DFT results

Within DFT (LDA), intermetallic CaAg₂In (Fm3̄m) is found to have a softest optical mode frequency at q = 0 (negative if unstable) of 74.23 cm-1. Within DFT (PBEsol), VCo3Se4 (P-43m) is found to have a volume of 17.9 Å3/atom. Within hybrid DFT (HSE06), intermetallic LuPd (Cmcm) (in the unit cell of YPd) is found to have a softest optical mode frequency at q = 0 (negative if unstable) of 80.40 cm-1. V4I5Br3 (Cm) was studied in rVV10 (remark: not the ground state), where its net spin moment equals 1.00 μ_B/atom. chalcopyrite CdGeAs₂ (+1.5% [110] uniaxial strain) was studied in MACE-MPA-0+D3(BJ) (machine-learned potential), where its volume equals 25.3 Å3/atom. Within DFT (PBEsol), InSbTe₂ (C2/m) is found to have a volume of 30.7 Å3/atom. CuMnAs (copper manganese arsenide) (P4/nmm) (-2% (001) biaxial strain) was studied in hybrid DFT (HSE06) (remark: not the ground state; doubtful: it relaxed to a cell whose proportions differ from the given one's by over 8%), where its volume equals 15.9 Å3/atom. Within AM05, antiperovskite Ca₃NSb is found to have a theoretical energy gap of 0.29 eV. Within HISS+SOC, Sc₃SeS₂ (Immm) is found to have a volume of 18.3 Å3/atom. intermetallic TaSn₂ (I4/mcm) was studied in DFT (PBEsol), where its volume equals 21.8 Å3/atom. In experiments on TaSn2 (Fddd), the volume is 22.04 Å³/atom (diffraction). RuPtO4 (Cmmm) was studied in r2SCAN+SOC, where its DOS near EF (about ±0.4 eV) equals 0.379 states/eV per atom, its highest spin magnetic moment among all atomic sites equals 0.817 μB and its maximum absolute local orbital moment equals 0.045 μB. Ga2Al3P3As2 (R3m) (+1% biaxial strain in the (0001) plane, other dimensions held) was studied in DFT (r2SCAN), where its static εr equals 10.9. Within HISS, CaO₂ (calcium oxide) (Immm) is found to have a volume of 12.6 Å3/atom. Nb3C2 (R-3c) was studied in hybrid DFT (HSE06), where its softest optical mode frequency at q = 0 (negative if unstable) equals 149.2 cm-1. Within MACE-MPA-0 (machine-learned potential), TiNH (F4̄3m) (remark: without LO-TO splitting) is found to have a top zone-centre optical mode of 1103 cm-1. intermetallic TiMoAl₄ (Amm2) was studied in DFT (PBEsol), where its theoretical energy gap equals 0.00 eV. Au2HgSnSeTe3 (Cm) was studied in PET-OMAD-S (machine-learned potential) (remark: without LO-TO splitting), where its top zone-centre optical mode equals 187 cm-1. AlSiO₃ (P3̄1m) was studied in DFT (r2SCAN) (remark: without LO-TO splitting), where its top zone-centre optical mode equals 936 cm-1. scheelite-type YVO₄ (+2% strain along the [001] axis, no transverse cell relaxation) was studied in DFT (PBEsol), where its strain energy Es equals 3.040 meV/atom and its uniaxial normal stress (compression negative) equals 4.075 GPa. Within vdW-DF3-opt2, TiNbS (titanium niobium sulfide) (P4/nmm) is found to have a volume of 16.3 Å3/atom. TaWMo4 (Cmmm) (-1% biaxial strain in the (010) plane) was studied in DFT (r2SCAN), where its DOS near EF (about ±0.2 eV) equals 0.446 states/eV per atom, its strain energy Es equals 5.330 meV/atom and its average in-plane normal stress (+ tensile, − compressive) equals -5.522 GPa. BeZnGe₂As₄ (I4̄) (shear strain of +2.25% between the [100] and [001] directions) was studied in PBEsol+D3(BJ), where its theoretical energy gap equals 0.47 eV. PdSi₂ (palladium silicide) (Fm3̄m) was studied in DFT (PBEsol), where its DOS near EF (about ±0.2 eV) equals 0.316 states/eV per atom and its average vF equals 7.750 10⁵ m/s. Within DFT (r2SCAN), NbO (niobium oxide) (Pm3̄m) (+3% (110) biaxial strain) is found to have a crystallographic density Dx of 6.955 g/cm^3, an average nearest-neighbor distance ⟨dNN⟩ of 2.120 Å, a minimum distance from O to its nearest neighbors of 2.120 Å, a first-shell O bond distance (max.) of 2.172 Å and a lattice strain perpendicular to the (110) planes of -2.030 %. In the lab, unstrained NbO (Pm-3m) shows a density of 7.3 g/cm³ (X-ray). Within rVV10, Zr₃S₄Te₂ (P3̄m1) is found to have an E_form of -1.41 eV per atom. Within HSE06+D3(BJ), GeTe₂ (P2₁/c) (remark: doubtful: the gap is so narrow that the bands may be crossed or inverted) is found to have a theoretical Eg (direct) of 0.758 eV. Within hybrid DFT (HSE06), BaFeO₃ (barium iron oxide) (Pm3̄m) (-2.25% (001) biaxial strain) is found to have a net spin moment of 0.80 μ_B/atom. In the lab, unstrained BaFeO3 (cubic perovskite, Pm-3m) shows a saturation moment per atom of 0.7 μB (powder, in a saturating field, magnetisation). Within DFT (PBEsol), intermetallic La₃Ni₂ (Fmmm) is found to have a DOS near EF (about ±0.4 eV) of 1.160 states/eV per atom and a maximum zone-centre vibrational frequency of the computational cell of 113.7 cm-1. intermetallic Ti₂AgAl₃ (R3̄m) was studied in DFT (PBEsol), where its softest optical mode frequency at q = 0 (negative if unstable) equals 92.38 cm-1. Within MACE-MPA-0 (machine-learned potential), MgLa₃O (magnesium lanthanum oxide) (Pm3̄m) (remark: without LO-TO splitting) is found to have a top zone-centre optical mode of 215 cm-1. Within AM05, intermetallic Sr₂Ni₂In₃Sn₃ (C2) (remark: doubtful: it includes the strain energy of another functional's geometry) is found to have an excess enthalpy over a mechanical mixture of I4mm SrNiSn₃ and I4mm SrNiIn₃ of -15.56 meV/atom. ordered Sn₀.₂₅Si₀.₃₇₅Ge₀.₃₇₅ (Pm) (+1% [001] uniaxial strain) was studied in SevenNet-0 (machine-learned potential), where its volume equals 25.1 Å3/atom.